Calculated properties

hybrid DFT (HSE06) predicts that MnZrO$_3$ (R$\bar{3}$, No. 148) has an E$_f$ of -2.88 eV per atom.
DFT (PBEsol) predicts that Ca3ZnO4 (Cmmm) has a modulus of rigidity (Hill average) of 57.11 GPa, an E$_{Hill}$ of 148.6 GPa, a VRH Poisson's ratio of 0.301, a longitudinal wave velocity of the polycrystalline aggregate of 6.961 km s⁻¹ and a polycrystalline shear wave velocity of 3.717 km s⁻¹.
SevenNet-0 (machine-learned potential) gives Na5Al2 (R-3m) (remark: without LO-TO splitting) a highest-frequency Γ mode without LO–TO splitting of 208 cm^-1.
hybrid DFT (HSE06) predicts that BaLaAl2Ge2 (P-3m1) (remark: doubtful: it includes the strain energy of another functional's geometry) has an E$_f$ of -0.65 eV per atom.
DFT (r2SCAN) gives thortveitite-type scandium pyrogermanate (C2/m, No. 12) (biaxially strained by -3% in the (100) plane) an energy difference ΔE with respect to the unstrained lattice of 14.16 meV per atom and a half-trace of the in-plane stress tensor (compression negative) of -6.077 GPa.
hybrid DFT (HSE06) gives NbRu$_2$Pt (P4/mmm, No. 123) a density of electronic states g(E) within roughly 0.2 eV on either side of the Fermi level of 0.465 states/eV per atom, a mean magnitude of the group velocity on the Fermi surface of 6.520 10⁵ m/s, a modulus of rigidity (Hill average) of 190.6 GPa, an E$_{Hill}$ of 473.5 GPa, a C$_{11}$ of 513.3 GPa and a C$_{12}$ of 181.6 GPa.
DFT (PBEsol) gives ordered Cs$_{0.4}$Li$_{0.6}$At (C2/m, No. 12) (biaxially strained by +1.2% in the (100) plane) an energy difference ΔE with respect to the unstrained lattice of 0.484 meV per atom and a half-trace of the in-plane stress tensor (compression negative) of 0.160 GPa.
rVV10 predicts that In$_2$ZrF$_6$ (P$\bar{3}$m1, No. 164) (biaxially strained by -2.4% in the (0001) plane) has a lowest ω$_{opt}$(Γ) (< 0 if imaginary) of 33.74 cm^-1.
HISS+SOC predicts that NbBSe (R-3m) (+0.75% uniaxial strain along [1-100]) has a calculated band gap of 0.00 eV.
In the lab, unstrained TeO3 (VF3-type rhombohedral (phase I, beta-TeO3), R-3c) shows a band gap of 3.25 eV (powder). GW (G0W0 from HSE06) predicts that beta-tellurium trioxide (biaxially strained by -4.5% in the (11$\bar{2}$0) plane) has a calculated band gap of 4.44 eV.
DFT (r2SCAN) predicts that Sr2SnO2SeS (Cm) has a static dielectric constant of 17.5.
DFT (PBEsol) predicts that Cd$_4$Hg$_2$S$_3$Se$_3$ (Cm, No. 8) has a modulus of rigidity (Hill average) of 15.59 GPa, an E$_{Hill}$ of 42.77 GPa, an ω$_{max}$(Γ) of the simulation cell of 281.2 cm^-1, a VRH Poisson's ratio of 0.372, a longitudinal wave velocity of the polycrystalline aggregate of 3.521 km s⁻¹ and a polycrystalline shear wave velocity of 1.591 km s⁻¹.